A two-dimensional (2D) nanosheet of S4 V1 W1 (isotropic in-plane strain of +1.6%) was studied in DFT-PBEsol, where its average distance from each atom to its closest neighbor equals 2.361 angstrom, its thickness between the outermost atoms equals 3.007 angstrom, its shortest center-to-vertex distance in the W coordination polyhedron equals 2.386 angstrom and its longest W bond length in the first coordination shell equals 2.400 angstrom. Within SevenNet-l3i5 (machine-learned potential), P1 Zn1 Zr1 (#189) is found to have a bulk elastic modulus of 126 GPa. Within r2SCAN+rVV10, α-GeSe (Pnma) (-0.75% uniaxial strain along [001]) (remark: doubtful) is found to have a hole eff. mass (directional harmonic avg.) of 1.202 m_0. Ga1 N2 Sc1 (#156) (biaxially strained by +1.5% in the (11-20) plane) was studied in WC, where its electron band mass equals 0.21 m_0. Within PET-OMAD-S (machine-learned potential), Be4Te3Se (P-43m) is found to have an enthalpy of formation of -0.44 eV/atom. K1 Li1 Nb2 O6 (#146) was studied in mBJ, where its electron band mass equals 1.07 m_0. Co3 Fe1 Mn1 Pd3 (#99) (same cell size and shape as MnFeCo3Ni3) was studied in AM05, where its magnetization M equals 0.98 Bohr magnetons per atom. Within DFT-PBE, manganotapiolite (MnTa2O6) is found to have a magnetization M of 0.56 Bohr magnetons per atom. Within PET-OMat-S (machine-learned potential), Ge1 Pt2 Si1 (#6) (remark: without LO-TO splitting) is found to have a highest phonon wavenumber at q = 0 (without LO–TO splitting) of 382 cm-1. Within DFT-PBE, In1 Li1 O1 Te1 (#25) (biaxially strained by -1.5% in the (001) plane) is found to have a lowest zone-center optical phonon frequency (negative if imaginary) of 58.12 cm-1. Mo1 W1 (#146) (uniaxial strain ∥ [1-100]: -0.5%) was studied in DFT-PBE, where its c-axis lattice parameter equals 8.778 angstrom, its density equals 14.38 g/cm3, its average distance from each atom to its closest neighbor equals 2.599 angstrom, its shortest center-to-vertex distance in the W coordination polyhedron equals 2.524 angstrom, its longest W bond length in the first coordination shell equals 3.110 angstrom and its average transverse strain equals 0.171 %. Pd1 Pt1 Te2 (#164) (uniaxial strain ∥ [1-100]: +1.2%) was studied in DFT-PBEsol, where its volume per atom equals 21.2 Å³/atom. orthorhombic perovskite MgTiO3 (#62) was studied in mBJ, where its calculated smallest direct gap equals 3.464 eV. Experiment gives MgTiO3 (R-3) a band gap of 3.7 eV (298 K). BaVF7 (P21/m) was studied in DFT-r2SCAN, where its largest atomic spin magnetic moment equals 0.000 μB. Ni4Al2BiSb (Pm) was studied in PET-OMat-S (machine-learned potential), where its volume per atom equals 15.3 Å³/atom. Within SevenNet-l3i5 (machine-learned potential), a sheet of ZrS2 (+1.5% biaxial strain in its plane) is found to have an E_strained − E_unstrained of 4.670 meV per atom and an average in-plane stress (tensile positive) of 1.223 N/m. Ru3 W1 (#221) was studied in DFT-PBE, where its volume per atom equals 14.3 Å³/atom. CuCr2S4 (Fd-3m) (started as I41/amd) was studied in DFT-PBE, where its lattice constant a equals 9.856 angstrom, its density equals 4.103 g/cm3, its average distance from each atom to its closest neighbor equals 2.306 angstrom and its shortest interatomic distance involving Cu equals 2.274 angstrom. In experiments on it, a = 9.822 Å (spinel, X-ray diffraction). Hf1 O6 Sr2 Zr1 (#53) was studied in DFT-PBE, where its energy difference ΔE with respect to the C2/m ordered configuration equals 0.499 meV per atom. Within WC, Zr2TiSnTe8 (P2/m) is found to have a calculated E_g of 0.00 eV. Within DFT-PBE, MnCo3 (P4/mmm) is found to have a magnetization M of 0.00 Bohr magnetons per atom. Measurements on Co0.75Mn0.25 (alloy, Fm-3m) find a saturation moment per atom of 0.5 μB (magnetisation). Within DFT-PBEsol, Hf4 N5 Zr1 (#87) is found to have a calculated E_g of 0.00 eV. WMo2N3 (P-3m1) was studied in SevenNet-0 (machine-learned potential), where its bulk elastic modulus equals 374 GPa. As1 In2 P1 (#160) was studied in DFT-PBEsol (remark: without LO-TO splitting), where its highest phonon wavenumber at q = 0 (without LO–TO splitting) equals 303 cm-1. Within rev-vdW-DF2, Hf1 Pt1 S4 (#10) (biaxially strained by -1.2% in the (100) plane) is found to have a calculated smallest direct gap of 0.862 eV. Ba3 In2 O6 (#139) (uniaxial strain ∥ [001]: +2.4%) was studied in DFT-PBEsol, where its volume per atom equals 17.3 Å³/atom. Measurements on unstrained Ba3 In2 O6 (I4/mmm) find a volume of 17.29 Å³/atom (diffraction). Cs1 I2 Rb1 (#123) was studied in DFT-PBEsol, where its density equals 4.469 g/cm3, its average distance from each atom to its closest neighbor equals 3.848 angstrom, its lattice constant a equals 6.285 angstrom, its c-axis lattice parameter equals 4.442 angstrom and its average distance from the I site to its 8 nearest neighbors equals 3.848 angstrom. Within DFT-r2SCAN, Al2 La1 O6 Y1 (#123) (+2.25% [110]/[001] shear strain) is found to have a hole eff. mass (directional harmonic avg.) of 0.859 m_0, an E_strained − E_unstrained of 2.676 meV per atom and a τ of 3.682 GPa. Within SevenNet-0+D3(BJ) (machine-learned potential), 1T-SnSe2 (uniaxially strained by +3% along [1-100], zero transverse strain) is found to have a lowest zone-center optical phonon frequency (negative if imaginary) of 114.2 cm-1. Cu1 In1 Li2 (#225) was studied in DFT-PBEsol, where its DOS within ~0.2 eV of E_F equals 0.305 states/eV per atom, its mean Fermi speed equals 10.51 10⁵ m/s, its VRH shear modulus G equals 17.33 GPa, its E_VRH equals 46.22 GPa, its c11 equals 49.66 GPa and its c12 equals 44.61 GPa. Within DFT-PBEsol, B1 Ga1 Sb1 Ti6 (#174) (at p = 12 GPa) is found to have a DOS within ~0.2 eV of E_F of 0.627 states/eV per atom. Mo3 N4 Nb1 (#12) was studied in DFT-PBE, where its shortest center-to-vertex distance in the Mo coordination polyhedron equals 2.168 angstrom and its longest Mo bond length in the first coordination shell equals 2.227 angstrom.